Simulation summary

Formula, Symmetry, Case, measured, Functional, Remark, Result
Ru-Cu-Al compound RuCuAl2, Cmme, -, -, PET-OMAD-S (machine-learned potential), -, mean atomic volume 13.1 A^3/atom
(001) ordered Ge0.5Si0.5O2 surface, P2_1, 21.1 Å film, -, HSE06@PBE, -, E_vac − E_CBM 4.69 eV
(001) ordered Ge0.25Si0.75 surface, P2/m, "13.4 Å film, hydrogen-capped", -, MACE-MPA-0 (machine-learned potential), -, surface formation energy with respect to the bulk and H2 molecules 0.114 J m⁻²
Fe-Ni compound Fe3Ni2, R-3m, -, -, PBE, doubtful: it includes the strain energy of another functional's geometry, ΔHf 0.06 eV per atom
(0001) lonsdaleite-type Sn surface, -, "3.8 Å film, hydrogen-capped", -, rSCAN, doubtful: it includes the strain energy of another functional's geometry, surface formation energy with respect to the bulk and H2 molecules 0.335 J m⁻²
(110) thortveitite-type In2Si2O7 surface, -, 15.6 Å film, -, PBE+D3(BJ), doubtful: it includes the strain energy of another functional's geometry, γ_surf 1.02 J m⁻²
WSSe, R3m, "2D slab, 5 layers", -, PBE+D3(BJ), -, cleavage energy Ecl 0.68 J m⁻²
Sr-Cu-Ga compound SrCu2Ga, R-3m, "(11-20) surface plane, 8.5 Å film", -, PBEsol, -, γ_surf 1.07 J m⁻²
mercury sulfide (HgS), P6_3mc, "neutral Hg-site vacancy (V_Hg) (site 3 of 3), 36-atom cell, S-rich", -, PBE, -, E_form 2.10 eV
D019 Fe3Ga, -, -, -, PBEsol, -, net spin moment 1.59 μ_B/atom
Ba2ScTaS6, R-3, "(11-20) surface, 14.1 Å film", -, WC, -, ionization potential (IP) 5.82 eV
LiAgF2, Pmn21, "(100) surface, 6.3 Å film", -, PET-MAD-S 1.6 (machine-learned potential), -, γ_surf 0.44 J m⁻²
TaNbN2, Pc, -, -, AM05, -, mean atomic volume 10.7 A^3/atom
Ba2Sr2MoRuO8, Amm2, "neutral Ba-site vacancy (V_Ba) (site 1 of 2), 28-atom cell", -, PBE, -, average nearest-neighbor outward relaxation at the defect site 0.057 Å; maximum change in position of a host atom 0.184 Å
Na2Mn2AsSb, P4mm, "substitutional Ge on the Sb site (Ge_Sb), 1 in 4", -, PBEsol, not the ground state, lattice constant a 3.910 Å; unit-cell parameter c 7.489 Å; average distance from the dopant site to its 4 nearest neighbors 2.405 Å; relative change in volume per atom -1.073 %
Sb2SeTe2, R3m, "sheet, 3 layers", -, PBE+D3(BJ), doubtful, E_vac − E_CBM 4.07 eV
Sb2SSeTe, R3m, "Cl substituting for S, under -1.5% of biaxial strain in the (0001) plane, 1 in 7", -, PBE+D3(BJ), -, energy of substitution 0.31 eV
SnSi2, I41/amd, "(100) surface, 4.1 Å film, hydrogen-capped", -, WC, -, theoretical bandgap 1.25 eV
Mg-Au-Cd compound Mg2AuCd, Fm-3m, "(110) surface plane, 9.4 Å film", -, PBE+D3(BJ), -, WF 4.05 eV
(010) ordered Ga0.5Al0.5As surface, Cm, 10.1 Å film, -, HSE06@PBE, -, ionization potential (IP) 5.51 eV
HfZrBr8, P2, "Te substituting for Br (site 2 of 4), 1 in 32", -, PBE+D3(BJ), -, total spin moment per cell 1 Bohr magnetons; maximum local spin moment 0.392 Bohr magnetons
FeNiCu, P3m1, -, -, EAM (force field), -, mean atomic volume 11.5 A^3/atom
aluminum antimonide (AlSb), -, "(110) surface plane, 8.8 Å film", -, PET-OMat-S (machine-learned potential), -, γ_surf 0.54 J m⁻²
(11-20) PbSnSeTe surface, R3m, 8.8 Å film, -, r2SCAN, doubtful: it includes the strain energy of another functional's geometry, γ_surf 0.25 J m⁻²
titanium oxide (TiO2), Pnma, "(010) surface plane, 7.5 Å film", "bulk TiO2 (anatase, I41/amd): smallest direct gap 3.98 eV (experiment quoted from earlier work)", HSE06, -, "theoretical direct gap Eg,dir 4.795 eV"
tungsten niobium silicide (WNbSi4), I4_1/amd, "(001) surface plane, 8.0 Å film", -, PBEsol, -, electronic density of states near the Fermi level (within about 0.2 eV) 0.439 states/eV per atom
HfZrCN, P4/mmm, -, -, r2SCAN, -, lattice constant a 3.268 Å; unit-cell parameter c 4.608 Å
In4AlAsP4, Cm, "neutral Al-on-In antisite (Al_In) (site 3 of 4), 30-atom cell", -, r2SCAN, -, average nearest-neighbor outward relaxation at the defect site -0.144 Å; maximum change in position of a host atom 0.170 Å
hafnium oxide (HfO2), P4_2/nmc, "(100) surface plane, 7.0 Å film", bulk HfO2 (phase not stated): smallest direct gap 5.9 eV, PBE0@PBE, -, "theoretical direct gap Eg,dir 6.317 eV"
graphite (C), P6_3/mmc, "2D slab, 1 layer", "C (P63/mmc): work function 4.8 eV (film, 7 layers, Kelvin probe force microscopy in ultra-high vacuum)", MS2, doubtful, WF 4.04 eV
Si2SnGeO8, Cmm2, "neutral O-site vacancy (V_O) (next to 1 Ge, 1 Si and 1 Sn), 24-atom cell, from the pure elements", -, r2SCAN, -, E_form 4.91 eV
Rh-Cu-Al compound RhCuAl6, P4/mmm, "substitutional Ge on the Al site (Ge_Al) (next to 9 Al and 4 Rh), 1 in 24", -, PBE, doubtful, electronic density of states near the Fermi level (within about 0.4 eV) 0.407 states/eV per atom